Simulation summary

At the r2SCAN meta-GGA level, NbPtAl (space group P-62m) shows a mean atomic volume of 16 Å³/atom.

According to MACE-MPA-0 (machine-learned potential), Ir2ZnAl (space group P4/mmm) has a mean atomic volume of 14 Å³/atom.

At the DFT (PBEsol) level, SmYCo (space group Immm) (remark: doubtful) shows a mean atomic volume of 24 Å³/atom.

According to PET-OMat-S (machine-learned potential), Ru8Ga (space group I4/mmm) has a mean atomic volume of 14 Å³/atom.

At the r2SCAN meta-GGA level, RuCuAl₄ (space group P4/mmm) (+0.75% biaxial strain parallel to (001)) shows a mean atomic volume of 16 Å³/atom.

At the DFT-LDA level, ZrRhAl5 (space group P4/mmm) shows a mean atomic volume of 16 Å³/atom.

At the r2SCAN+D3(BJ) level, Zr₃S₃Se₂Te (space group P3m1) (+0.8% biaxial strain parallel to (0001)) shows a mean atomic volume of 25 Å³/atom.

At the PET-OMat-S (machine-learned potential) level, MnFeHfGa₂ (space group I4̄m2) shows a mean atomic volume of 15 Å³/atom.

At the r2SCAN meta-GGA level, Cs₄RbCuSb₂ (space group R3̄m) (under uniaxial strain of -1% in the [11̄00] direction) shows a mean atomic volume of 44 Å³/atom.

According to HSE06 hybrid DFT, NaH₂PO₄ (space group Fdd2) has a mean atomic volume of 10 Å³/atom. When NaH2PO4 (P21/c) is measured, the volume is 11.51 Å³/atom (diffraction).

At the PET-OMat-S (machine-learned potential) level, RhSnTe (space group P2₁/c) (1 GPa) shows a mean atomic volume of 23 Å³/atom.

At the PET-MAD-S 1.6 (machine-learned potential) level, Rb₂TaBr₆ (space group Fm3̄m) shows a mean atomic volume of 33 Å³/atom.